| Formula | Symmetry | Case | Functional | Result | lab value |
|---|---|---|---|---|---|
| Zn4Mg6Sr | P-6m2 | - | HISS | volume 22 Å³ per atom | - |
| chalcopyrite ZnGeAs2 | - | +2% biaxial strain in the (100) plane | r2SCAN | volume 23 Å³ per atom | unstrained ZnGeAs2 (I-42d): volume 22.40 Å³/atom (diffraction) |
| BeCd7SeTe7 | R3m | - | PBEsol | computed smallest direct gap 0.385 eV | - |
| Y3AsO6 | R-3 | - | PBEsol | volume 14 Å³ per atom | - |
| PbMg2Cl6 | P-31m | +3% biaxial strain in the (0001) plane | r2SCAN | energy relative to the unstrained cell 8.289 meV/atom; mean in-plane stress, positive in tension 1.824 GPa | - |
| HgCd7S7Se | R3m | - | r2SCAN | volume 26 Å³ per atom | - |
| NbMo3SSe7 | P3m1 | -0.8% biaxial strain in the (0001) plane | rVV10 | volume 21 Å³ per atom | - |
| Nb | - | - | HSE06 | volume 18 Å³ per atom | volume 18.07 Å³/atom (diffraction) |
| Pd2Ti | I4/mmm | - | AM05 | density of states within about 0.2 eV of the Fermi level 0.698 states/eV per atom; mean Fermi velocity 3.277 10⁵ m/s | - |
| Au4NbMg3 | P4/mmm | +2% biaxial strain in the (001) plane | PBEsol | volume 17 Å³ per atom | - |
| Al4ZnAs4Te | R3m | - | r2SCAN | elastic Debye temperature 355.8 K | - |
| Al2AuAgO4 | P-6m2 | - | r2SCAN | formation energy -2.2 eV per atom | - |
| CdAuSc | P4/mmm | - | optB88-vdW | formation energy -0.5 eV per atom | - |
| NiCo5 | Cmmm | - | SevenNet-0 (machine-learned potential) | bulk modulus 151 GPa | - |
| ZnCdSr2O2Te2 | P3m1 | - | HSEsol | elastic Debye temperature 245.2 K | - |
| Au5PtCoFe | Pmm2 | - | r2SCAN | formation energy 0.1 eV per atom | - |